* AlN$_{7}$Sc$_{6}$ [I4/mmm, no. 139]: hybrid DFT (HSE06) computed min. direct gap 0.989 eV
* C$_{6}$Ge$_{2}$HfTi$_{3}$ [P3m1, no. 156], lattice parameters set to HfTi$_{3}$Si$_{2}$C$_{6}$ values: B1WC computed min. direct gap 1.701 eV
* Mg$_{4}$Se$_{2}$Te$_{3}$Zn [R3m, no. 160]: hybrid DFT (HSE06) computed min. direct gap 1.932 eV, harmonic average of the effective mass of holes over crystal directions 0.494 m0
* SSeTeZn$_{3}$ [Cm, no. 8], +2.25% shear deformation between [001] and [010]: MVS computed min. direct gap 2.464 eV
* CaCd$_{2}$Cs$_{2}$Se$_{4}$ [C2/m, no. 12], (010) biaxial strain, ε$_{∥}$ = -3%, ε$_{⊥}$ = 0: hybrid DFT (HSE06) computed min. direct gap 2.497 eV
* CsK2Ag2H5 [C2/m], on the lattice of CsK2Na2H5: HSE12s+SOC computed min. direct gap 2.668 eV
* Al$_{4}$As$_{5}$B [R3m, no. 160]: TASK computed min. direct gap 0.937 eV
* BeSe$_{2}$Te$_{2}$Zn$_{3}$ [Pmm2, no. 25], at 4.5 GPa: r²SCAN-L computed min. direct gap 1.939 eV
* As2S3 [C2/m], on the lattice of As2Se3: r²SCAN+D3(BJ) computed min. direct gap 0.867 eV; vs experimental value: unstrained As2S3 (phase not stated): smallest direct gap = 2.9 eV (single crystal, optical absorption and reflectivity)
* Ge$_{2}$PbTe$_{3}$ [Cm, no. 8], -2% (001) biaxial strain: DFT (r2SCAN) computed min. direct gap 0.965 eV
* B$_{2}$NP [P$\bar{4}$m2, no. 115], +1% (001) biaxial strain: GFN1-xTB (tight binding) computed min. direct gap 3.204 eV
* KAlO$_{2}$ (potassium metaaluminate) [P$\bar{3}$m1, no. 164]: MS2 computed min. direct gap 5.191 eV
* ordered MgS$_{0.8}$Se$_{0.2}$ [I4/mmm, no. 139]: BEEF-vdW computed min. direct gap 2.810 eV
* Ca$_{2}$Cl$_{6}$Sr [P$\bar{6}$2m, no. 189]: vdW-DF2 computed min. direct gap 4.523 eV
* BFS [P2$_{1}$/m, no. 11]: HSE06+D3 computed min. direct gap 4.193 eV
* RbKNaAs [F-43m], on the lattice of RbKNaSb: hybrid DFT (HSE06) computed min. direct gap 0.598 eV
* ScSbO4 [Cmmm], -2% biaxial strain in the (010) plane: r²SCAN0 computed min. direct gap 4.995 eV
* anatase TiO2 [I41/amd]: HSE06+D3(BJ) computed min. direct gap 4.067 eV; vs experimental value: smallest direct gap = 3.5 eV (anatase)
* GeMgRb$_{2}$Te$_{4}$ [I$\bar{4}$2m, no. 121], +0.8% (100) biaxial strain: B3LYP computed min. direct gap 2.114 eV
* BaCl$_{4}$I$_{4}$Sr$_{3}$ [I4mm, no. 107], lattice parameters set to BaSr$_{3}$Cl$_{4}$Br$_{4}$ values: DFT (PBEsol) computed min. direct gap 2.413 eV
* As$_{2}$Be$_{2}$Zn [P3m1, no. 156]: DFT (r2SCAN) computed min. direct gap 1.411 eV
* CaSe$_{3}$Sn$_{2}$ [P$\bar{3}$m1, no. 164]: MS0 computed min. direct gap 0.471 eV
* BaHfN₂ [I4̄2d], on the lattice of BaTiN2: RS-DDH computed min. direct gap 3.626 eV; vs experimental value: unstrained BaHfN2 (P4/nmm): smallest direct gap = 2.18 eV (298 K, diffuse reflectance)
* AlAs (aluminium arsenide) [Pa$\bar{3}$, no. 205]: hybrid DFT (HSE06) computed min. direct gap 1.018 eV; vs experimental value: AlAs (zincblende, F-43m): smallest direct gap = 3.02 eV (300 K, earlier measurement quoted from literature)
* CaPbO$_{3}$ (calcium metaplumbate) [C2/m, no. 12]: DSH computed min. direct gap 3.493 eV
* Mg3ZnO4 [C2/m], -0.8% biaxial strain in the (010) plane: DFT (r2SCAN) computed min. direct gap 4.599 eV
* RuSb$_{2}$ (ruthenium diantimonide) [Pnnm, no. 58], lattice parameters set to FeSb$_{2}$ values: hybrid DFT (HSE06) computed min. direct gap 0.920 eV; vs experimental value: unstrained RuSb2 (orthorhombic marcasite-type, Pnnm): smallest direct gap = 0.79 eV (single crystal, along c, infrared reflectivity)
* BeS$_{2}$Zn [P$\bar{4}$m2, no. 115], at 6 GPa: HSE06+D3(BJ) computed min. direct gap 4.056 eV
* O$_{2}$RbSb [C2/c, no. 15], lattice parameters set to CsSbO$_{2}$ values: DFT (r2SCAN) computed min. direct gap 2.620 eV
* AuAlS2 [I-42d]: DD-r²SCANH computed min. direct gap 2.188 eV
* PdSeO$_{3}$ (palladium(II) selenite) [P2$_{1}$/m, no. 11]: hybrid DFT (HSE06) computed min. direct gap 3.205 eV
* Tl3TeBr [C2/m]: evGW@r²SCAN computed min. direct gap 1.513 eV